DFT results

Formula & Space group & System & Method & Result & experiment \\
\hline
Ca2MgSi2O7 & P-421m & - & RPBE & formation energy -2.8 eV/atom & formation enthalpy -3877.2 kJ/mol (akermanite, 298 K) \\
SbSBr (antimony sulfobromide) & Pnma & - & vdW-DF3-opt2 & lattice constant a 8.219 Å; lattice constant b 3.950 Å; lattice constant c 9.761 Å & a = 8.178, b = 3.934, c = 9.7 Å (diffraction, on the paper's own axes) \\
Mg7Si4O14(OH)2 & C2 & - & revTPSS & volume 9 Å³/atom & Mg7Si4O14(OH)2 (Pmma): volume 9.28 Å³/atom (diffraction) \\
spinel zinc manganite & - & - & rev-vdW-DF2 & lattice constant a 5.712 Å; lattice constant c 9.285 Å & a = 5.74, c = 9.15 Å (hetaerolite) \\
Li2In2GeSe6 & Cc & structure relaxed with r2SCAN+rVV10 & CAM-B3LYP & calculated band gap 4.8 eV & band gap 2.3 eV \\
cubic elpasolite Cs2KMnF6 & - & - & HSE06+D3 & spin moment of Mn 3.29 μB & - \\
wurtzite-derived beryllium silicon nitride & - & - & rev-vdW-DF2 & lattice constant a 4.988 Å; lattice constant b 5.759 Å; lattice constant c 4.692 Å & a = 4.977, b = 5.747, c = 4.674 Å (diffraction, on the paper's own axes) \\
rutile SnO2 & P42/mnm & - & PBE+D3 & highest phonon at Γ with LO-TO splitting 726 cm⁻¹ & - \\